[MACE-MPA-0 (machine-learned potential)] hexagonal MoWSe2S2 (P-6m2), neutral S_W, 24-atom supercell, referenced to the pure elements (remark: doubtful: it includes the strain energy of another functional's geometry): formation energy = 4.86 eV
[HSE06@PBE] CdI2-type MgI2, two-dimensional (2D) nanosheet, 1-layer: electron affinity = 2.38 eV
[DFT (LDA)] trigonal ordered Sc0.5Al0.5N (P3m1), (11-20)-oriented surface, 6.7 Å slab: calculated band gap = 2.25 eV
[r2SCAN+rVV10] 2H-WSSe (P6_3mc): hole mass (harmonic mean over directions) = 0.740 m_e
[hybrid DFT (HSE06)] orthorhombic SnPb4SeTe4 (Imm2), (100)-oriented surface, 9.1 Å slab: calculated band gap = 1.16 eV
[PBE+D3(BJ)] trigonal ordered GaSe0.5S0.5 (P3m1), neutral Se_S (site 2 of 4), 48-atom supercell: mean outward shift of the defect site's first shell of neighbours = 0.055 Å, largest shift of a host atom = 0.056 Å
[DFT (r2SCAN)] orthorhombic Zr2HfN3 (Pmmn), (010)-oriented surface, 4.6 Å slab (remark: doubtful: it includes the strain energy of another functional's geometry): surface energy = 1.64 J/m2
[DFT-PBE] Co3Ni4Cu (P3m1): density of states within about 0.4 eV of the Fermi level = 1.087 states/eV per atom, spin polarisation near the Fermi level = -68.32 %, largest spin moment on one atom = 1.772 μB
[DFT-PBE] trigonal ordered In0.5Ga0.5N (P3m1), Si_Ga (site 2 of 3), 1 out of 9: lattice constant a = 3.384 Å, lattice constant c = 16.71 Å, mean distance from the doped site to its 4 nearest neighbours = 1.826 Å, change in volume per atom = -0.625 %
[DFT-PBEsol] orthorhombic AgCaPO4 (Cmcm): lattice constant a = 5.639 Å, lattice constant b = 9.131 Å, lattice constant c = 6.899 Å
[DFT (LDA)] rhombohedral Y2O3 (R-3c), (0001)-oriented surface, 15.2 Å slab: electron affinity = 1.32 eV; vs lab value: Y2O3 (Ia-3): electron affinity 1.84 eV
[DFT-PBE] orthorhombic CdCO3 (Pnma) (remark: doubtful): hole mass (harmonic mean over directions) = 3.320 m_e
[DFT-PBE] monoclinic AlScY2N4 (Cm): volume = 12.4 Å³/atom
[DFT-PBEsol] HfSnSiGeO8 (Cmm2): mean distance from Hf to its 6 nearest neighbours = 2.047 Å
[rev-vdW-DF2] Mg2CdSnO4 (Pm): lattice constant a = 3.499 Å, lattice constant b = 4.037 Å, lattice constant c = 7.400 Å
[rev-vdW-DF2] ZrNbCN (R3m), (11-20) surface, 8.0 Å film (remark: doubtful): density of states within about 0.2 eV of the Fermi level = 0.417 states/eV per atom
[PBE+D3(BJ)] 2H-VS2 (P63/mmc), sheet, 2 layers: work function = 5.97 eV
[DFT (LDA)] trigonal ZrTe2 (P-3m1), two-dimensional (2D) nanosheet, layer count 5: work function = 5.14 eV
[PBE+D3(BJ)] orthorhombic MoWNb2Se8 (Pmm2), neutral V_Se (next to 2 Mo and 1 Nb), 24-atom supercell: density of states within about 0.4 eV of the Fermi level = 0.470 states/eV per atom
[PET-OMat-S (machine-learned potential)] rock-salt CdTe (Fm-3m): volume = 28.9 Å³/atom; vs lab value: CdTe (F-43m): volume 34.01 Å³/atom (diffraction)
[DFT-PBE] rhombohedral Ta2CAl (R-3m), (11-20)-oriented surface, 4.6 Å slab (remark: doubtful: it includes the strain energy of another functional's geometry): surface energy = 2.61 J/m2
[PET-OMAD-S (machine-learned potential)] Zr3CN2 (P-3m1), (10-10) surface, 8.5 Å film: surface energy = 3.03 J/m2
[DFT-PBE] monoclinic Ag (C2/m), (100)-oriented surface, 7.3 Å slab: calculated band gap = 0.00 eV; vs lab value: bulk Ag (phase not stated): band gap 0 eV (a metal, no gap)
[DFT-PBE] rhombohedral AlGa4As2Sb3 (R3m), neutral V_As (next to 4 Ga), 30-atom supercell, referenced to the pure elements: formation energy = 2.63 eV